Q: What does r²SCAN give for Li2PbO2 (space group I4/mmm)?
A: The crystallographic density D_x is 7.54 g cm⁻³, the energy relative to the most stable decomposition products is 179 meV/atom and the energy of cohesion is 3.82 eV atom⁻¹.

Q: What does r²SCAN give for a (111)-oriented surface of LaNiP₂Pd (space group P4/nmm, tetragonal) (spin polarisation off)?
A: The workfunction is 3.9 eV.

Task: estimate the r2SCAN+rVV10 result for AuInO₂ (space group R-3m, rhombohedral).
Answer: mean atomic volume 15 Å³/atom

Q: What does PBEsol give for BeRuSiZr (space group F-43m, cubic)?
A: The crystallographic density D_x is 6.93 g cm⁻³ and the energy relative to the most stable decomposition products is 384 meV/atom.

Task: estimate the r2SCAN+U result for CrMg₂₄O₃₂V₃Zn₄ (space group C2/m, monoclinic).
Answer: largest atom-resolved magnetic moment 3.12 μ_B, spontaneous magnetization 0.00 T and magnetic energy difference ΔE = E_other − E_FM (lowest-energy other order) -52 meV per magnetic atom

Task: estimate the PBEsol result for N₄Pr₂TaTb (space group C2/c, monoclinic).
Answer: crystallographic density D_x 9.87 g cm⁻³, energy relative to the most stable decomposition products 21 meV/atom and D(E_F) 0.24 per eV per atom

Q: What does RPBE give for the (100) surface of Na2MgGeO4 (space group I-4) (remark: on (100), nearest to Na and O)?
A: The RPBE energy of H₂ fragments coadsorbed on neighboring sites is 0.17 eV.

Q: What does r²SCAN give for Co₂Fe₂NiTi (space group P4/nmm, tetragonal)?
A: The largest atom-resolved magnetic moment is 3.11 μ_B, the spontaneous magnetization is 0.08 T, the modulus of the electron spin polarization P(E_F) is 7 % and the magnetic energy difference ΔE = E_other − E_FM (lowest-energy other order) is -8 meV per magnetic atom.

Task: estimate the r²SCAN result for BiSeU₂ (space group R-3m, rhombohedral).
Answer: mean atomic volume 30 Å³/atom

Task: estimate the r²SCAN result for Mn3Co20B6 (space group Fm-3m).
Answer: mean atomic volume 10 Å³/atom

Q: What does r²SCAN give for Ag₃Ir₄O₁₄ (space group R-3m, rhombohedral)?
A: The calculated bandgap energy is 0.0 eV.

Task: estimate the r2SCAN+rVV10, against HSE06's band edges result for a Pd-on-Ag substitution in AgCdLiS₄Si (space group I-4, tetragonal).
Answer: donor level below the CBM 2.47 eV, acceptor level above the VBM 1.78 eV, depth of the defect's deepest level from the nearer band edge 1.45 eV, E_peak of the acceptor emission 1.28 eV and classical capture barrier 0.83 eV

Task: estimate the r²SCAN result for a (120)-oriented surface of HfSZr₂ (space group P4₂/n, tetragonal).
Answer: workfunction 3.5 eV

Task: estimate the G0W0@r2SCAN result for Cl₄HIn₄O₆Tl (space group Cmc2₁, orthorhombic).
Answer: quasi-particle gap from single-shot GW 2.27 eV

Task: estimate the G0W0@r2SCAN (with r2SCAN's spin-orbit coupling added) result for Cd3TeSe2 (space group P3m1).
Answer: minimum vertical band gap from one-shot GW with spin-orbit coupling 0.94 eV and calculated G0W0+SOC direct–fundamental gap difference 0.00 eV

Q: What does r2SCAN+rVV10 give for BrCd₂PSe₂Zn₂ (space group Pc, monoclinic)?
A: The bulk modulus K is 52 GPa.

Task: estimate the PBEsol result for a (011)-oriented surface of CaCu₄Sr (space group Imm2, orthorhombic).
Answer: specific surface energy 0.7 J/m2

Q: What does r²SCAN give for Al₄₈MgSi₁₀Th (space group P4/m, tetragonal)?
A: The mean atomic volume is 16 Å³/atom.

Q: What does r2SCAN+rVV10 give for Rb4NaLa2TaO8 (space group Cmce)?
A: The total magnetic moment per atom is 0.0 μB per atom.

Task: estimate the HSE06 result for magnesium scandium selenide (MgSc₂Se₄) (space group Pmma, orthorhombic).
Answer: calculated minimum direct band gap 1.47 eV
Measurements on MgSc2Se4 (Fd-3m) find an optical gap of 2.3 eV (a weak edge, below a stronger one near 2.8 eV, at 295 K, from a Tauc plot of absorption, on a powder).

Task: estimate the r²SCAN result for ScHfZrCo3Si3 (space group Pna21).
Answer: largest atom-resolved magnetic moment 0.99 μ_B, spontaneous magnetization 0.00 T, modulus of the electron spin polarization P(E_F) 0.00 % and magnetic energy difference ΔE = E_other − E_FM (lowest-energy other order) -14 meV per magnetic atom

Q: What does HSE06 give for RbAl7O2N6 (space group I-4m2) (carriers: electrons)?
A: The minimum eigenvalue of the electron effective mass tensor at the HSE06 level is 0.38 m_0, the HSE06 conduction-band effective mass in the heavy-mass direction is 2.07 m_0, the assured m*_DOS,e (HSE06) is 0.49 m_0, the N_v*K* (electrons, HSE06) is 1.7, the assured electron complexity factor (HSE06) is 1.1 and the min[E_CB2(k) − E_CB1(k)] for k near the CBM (HSE06) is 0.08 eV.

Q: What does r²SCAN give for La₂O₄ (space group C2/m, monoclinic)?
A: The ΔE_f is -3.2 eV atom⁻¹.

Q: What does r2SCAN+rVV10 give for AlGe₂Se₆ (space group C222, orthorhombic)?
A: The mean atomic volume is 26 Å³/atom.